Computed values

At the DFT-r2SCAN level, AsCrMnRu [F4̄3m, No. 216] shows a magnetic moment of 2.0 Bohr magnetons per atom.
According to DFT-PBEsol, a neutral hydrogen interstitial defect (Hᵢ) in Au₂CaGe₂ [I4/mmm, No. 139] (periodic cell with 25 atoms) has a DOS near E_F (about ±0.4 eV) of 0.305 states/eV per atom.
At the DFT-PBEsol level, AlGaSSe₂(010) surface [Cc, No. 9] (17.2 Å thick film) shows a valence band maximum below the vacuum level of 5.9 eV.
According to DFT-HSE06, C₂NbTa(101) surface [I4₁/amd, No. 141] (8.0 Å thick film) has a theoretical energy gap of 0.0 eV.
According to PBEsol+DMFT, Al₂Ni₂PtRu [P4mm, No. 99] has a theoretical energy gap of 0.0 eV.
According to DFT (LDA), a neutral native nitrogen interstitial (Nᵢ) in Th3P4-type hafnium(IV) nitride (N-rich limit, 28-atom supercell) (remark: doubtful: it includes the strain energy of another functional's geometry) has a formation energy E_f of 3.2 eV.
At the SOGGA level, a neutral aluminum-on-palladium antisite (Al_Pd) (site 1 of 5) in AlPd₁₂Sc₃ [P4/mmm, No. 123] (relative to the pure elements, supercell of 32 atoms) (remark: doubtful: it includes the strain energy of another functional's geometry) shows a formation energy E_f of -1.0 eV.
According to DFT (LDA), GeMg₂O₆Si [C2/m, No. 12] has a formation enthalpy of -2.7 eV per atom.
At the DFT (LDA) level, Fe₂MoPt₃ [P4/mmm, No. 123] (remark: doubtful: it includes the strain energy of another functional's geometry) shows a formation enthalpy of -0.2 eV per atom.
As measured, Cs2PuO2Cl4 (C2/m) has a = 11.785, b = 7.693, c = 5.729 Å (single crystal, 100 K, single-crystal X-ray diffraction, on the paper's own axes). According to DFT-PBEsol, cesium plutonyl chloride [C2/m, No. 12] has a cell parameter a of 12.21 Å, a b-axis length of 7.439 Å, a lattice constant c of 5.942 Å, a mass density of 4.229 g/cc, a mean NN distance of 2.526 Å and an interaxial angle β in the conventional cell of 95.88 degrees.
At the DFT-HSE06 level, a film with its surfaces parallel to the (001) planes of Ba₂CoN₂ (thickness t ≈ 13 Å (ordered-cell indices), O substitution at the outermost N sites) (remark: doubtful) shows an electron affinity χ of 0.8 eV.
At the N12 level, fluorine substituting for carbon (F_C) in C₃Sc₄ [I4̄3d, No. 220] (sublattice concentration 1/12) (remark: doubtful: a missing or small moment may come from starting with too little spin, or none) shows a M_tot per cell of 0.082 Bohr magnetons and a maximum site-projected spin moment of 0.006 Bohr magnetons.
At the DFT-PBEsol level, GeMgV(100) surface [P4/nmm, No. 129] (5.7 Å thick film) shows a mean NN distance of 2.571 Å, a distance between the top and bottom atomic planes of the slab of 4.026 Å and a smallest interatomic separation of 2.476 Å.
At the AM05 level, platinum substituting for ruthenium (Pt_Ru) (13-fold site) in MoRu₃Si₂ [P4/mmm, No. 123] (sublattice concentration 1/12) (remark: doubtful: it includes the strain energy of another functional's geometry) shows an energy of substitution of -0.2 eV.
At the DFT-HSE06 level, a neutral H interstitial in ZrPd5Ag2 [I4/mmm] (32-atom cell, from the pure elements) (remark: doubtful: it includes the strain energy of another functional's geometry) shows a formation energy E_f of 0.0 eV.
According to HISS, a neutral barium vacancy (V_Ba) in BaMg₄Pd [Pmma, No. 51] (periodic cell with 24 atoms) has a DOS near E_F (about ±0.4 eV) of 0.480 states/eV per atom.
According to HSE06+D3(BJ), a neutral copper interstitial defect (Cuᵢ) in Hf₅SSe₉ [P3m1, No. 156] (periodic cell with 60 atoms) (remark: doubtful) has a M_tot per cell of 0.500 Bohr magnetons and a maximum site-projected spin moment of 0.043 Bohr magnetons.
According to DFT-r2SCAN, the (100) surface of LaNiGe [P4/nmm] (8.4 Å film) has a mean NN distance of 2.510 Å, a distance between the top and bottom atomic planes of the slab of 6.606 Å and a smallest interatomic separation of 2.370 Å.
According to PBEsol+DMFT, aluminum substituting for manganese (Al_Mn) in full-Heusler Co₂GeMn (sublattice concentration 1/8) has a largest long-lived d-shell local moment in the paramagnetic state of 3.366 Bohr magnetons and an instantaneous d-shell moment (maximum over sites) of 3.554 Bohr magnetons.
At the DFT-PBEsol level, a neutral indium vacancy (V_In) (next to 1 As, 2 In and 3 Sb) in AsIn₃Sb₂ [P1, No. 1] (periodic cell with 36 atoms) shows a mean outward displacement of first-shell atoms from the defect site of -0.283 Å and a largest host-atom relaxation distance of 0.724 Å.
According to OFR2, P₂ScZr(112̄0) surface [R3̄m, No. 166] (9.2 Å thick film) (remark: doubtful: it includes the strain energy of another functional's geometry) has an E_surf of 1.7 J/m2.
According to HISS, a 2D sheet of MoSSe (remark: doubtful) has an electron affinity χ of 4.6 eV.
At the SOGGA level, Ti4N [Cmmm] shows a DOS near E_F (about ±0.4 eV) of 0.909 states/eV per atom.
According to r2SCAN+SOC, a neutral Zn-on-Pt antisite in Pt2PdZn4 [I4/mmm] (28-atom cell, from the pure elements) has a formation energy E_f of 1.4 eV.